Computed values

Formula  Symmetry  Functional  Volume [Å³ per atom]  measured
ordered CsAuI₂.₅Br₀.₅  Fmm2, orthorhombic  SevenNet-l3i5 (machine-learned potential)  43.0  -
Cs₂CdCl₂F₂  I4/mmm, tetragonal  PBE+D3(BJ)  29.1  -
TaNbN  P3m1, trigonal  DFT (PBEsol)  13.3  -
LaCuOSe  P4/nmm, tetragonal  MACE-MPA-0 (machine-learned potential)  18.4  volume 18.19 Å³/atom (diffraction)
ordered Hf₀.₂₅Zr₀.₅Ti₀.₂₅O₂  I4̄, tetragonal  r2SCAN meta-GGA  11.0  -
Y₂O₃  R3̄c, rhombohedral  DFT-LDA  13.9  Y2O3 (Ia-3): volume 14.90 Å³/atom (295 K, diffraction)
HgZnS2  R3m  DFT (PBEsol)  22.2  -
B3 AlAs  -  PET-MAD-S 1.6+D3(BJ) (machine-learned potential)  22.6  volume 22.67 Å³/atom (diffraction)
AlGa₂BN₄  Amm2, orthorhombic  DFT (PBE)  10.2  -
CdHg4ZnSe6  Cm  DFT (PBEsol)  27.5  -
ordered Ta₀.₅Nb₀.₅MoIr₂Si₂  Pm, monoclinic  DFT (PBEsol)  14.3  -
Li2Zn2AsP  P-4m2  BLYP  17.8  -